Calculated properties

| compound | symmetry | system | lab value | method | remark | net spin moment [μ_B/atom] |
|---|---|---|---|---|---|---|
| TiWMoCo | Imm2 | - | - | DFT-HSE06 | - | 0.39 |
| cubic intermetallic Rh3Co | Pm-3m, #221 | - | - | TM | - | 0.76 |
| ScTiAu2 | Pmm2 | 1 + 1 superlattice | - | PBEsol+SOC | - | 0.13 |
| MoNi3 | Pm-3m | - | - | SCAN+rVV10 | - | 0.51 |
| tetragonal intermetallic Fe2Co4AlGa | P4/nmm, #129 | (2+2) SL | - | WC | - | 1.24 |
| FeCo4ZnGa2 | P4/mmm | - | - | DFT (LDA) | - | 0.58 |
| trigonal sodium copper manganese telluride NaCuMnTe2 | P3m1, #156 | - | - | PBEsol0 | - | 1.00 |
| orthorhombic intermetallic MnFeCoGa | Pmm2, #25 | (2+2) SL | MnFeCoGa (F-43m): saturation moment per atom = 0.8025 μB (5 K, SQUID magnetometry) | DFT-PBEsol | doubtful | 0.77 |